Simulation summary

We ran r2SCAN+rVV10 on PdCu2Te6 in #162 and found that its volume per atom is 24 Å³/atom. We ran RPBE on the (20-1) surface of CuGeSiAs3 in #8 and found that its DFT-RPBE adsorption energy E_ads of O is 0.16 eV, its adsorption energy of CO calculated with the RPBE functional is -0.38 eV and its relative adsorption energy Ead(O) − Ead(CO) at the RPBE level is 0.54 eV. We ran r2SCAN+rVV10 on NbZrNa3Si3O12 in #9 and found that its volume per atom is 13 Å³/atom. We ran RPBE on the (0001) surface of CrGeTe3 (CGT) in #148 and found that its DFT-RPBE adsorption energy E_ads of H is 1.00 eV. We ran HSE on MgAl2S4 in R-3m and found that its computed bandgap energy is 3.0 eV. Experiment gives MgAl2S4 (Pnma) a band gap of 4.33 eV (single crystal, 13 K, optical absorption). When Cu2GeSe3 (copper germanium selenide) in #9 is calculated with r²SCAN, the formation enthalpy is -0.3 eV atom⁻¹. Measurements on it find a formation enthalpy of -170 kJ/mol (at 298 K, by electromotive force measurements). When AuCd7Ag16Si8O32 in #1 is calculated with r²SCAN, the volume per atom is 14 Å³/atom. We ran HSE on BiSmO4 in #15 (remark: 4f levels left out) and found that its computed bandgap energy is 2.2 eV. We ran r2SCAN+D4 on Sb2AsSe2 in #12 and found that its shear modulus of elasticity is 18 GPa and its Young's modulus E is 46 GPa. We ran NEVPT2 on CdMg2Te3 in #9 and found that its Co²⁺ ⁴T_1(F) absorption band energy is 0.63 eV and its energy of the ⁴T_1(⁴P) absorption band of Co²⁺ is 2.23 eV. When Sr2AlO4 in I4/mmm is calculated with r²SCAN, the density is 4.91 g/cm^3, the E_compound − E_competing phases is 60 meV/atom, the energy of cohesion is 5.56 eV atom⁻¹ and the DOS at the Fermi level is 0.32 per eV per atom. We ran the study of adsorption in HSE06 (starting from r2SCAN's structures) on the (130) surface of AlZr3N in #63 and found that its hydrogen adsorption energy calculated with the HSE06 hybrid functional is -1.315 eV.